First-principles data

NbO6Sr2V (P4/mmm), -2.25% equibiaxial strain in (001); PBE; volume per atom: 12 A^3/atom
Ir2N (Fm-3m); MACE-MPA-0 (machine-learned potential); formation energy per atom: 1.3 eV/atom
GeTi (P63/mmc); r2SCAN; softest optical mode frequency at q = 0 (negative if unstable): 115.9 cm^-1
4H-SZn, +1.5% equibiaxial strain in (0001); Stillinger-Weber (force field); volume per atom: 20 A^3/atom; vs expt.: unstrained SZn (4-layer polytype, P63mc): volume 19.81 Å³/atom (diffraction)